Calculated properties

crystal  symmetry  case  method  volume [Å³ per atom]  lab value
21R-SiC  R3m  +1% uniaxial strain along [0001]  MACE-MPA-0 (machine-learned potential)  10.6  unstrained SiC (P3m1): volume = 10.34 Å³/atom (diffraction)
carbon dioxide  No. 46  -1% biaxial strain in the (010) plane  MACE-MPA-0 (machine-learned potential)  9.5  unstrained CO2 (Pa-3): volume = 14.82 Å³/atom (150 K, diffraction)
ZrSi3O8  No. 160  at 1 GPa  PBE  20.0  -
YAl2Si2  No. 164  -  r²SCAN  20.0  volume = 20.06 Å³/atom (diffraction)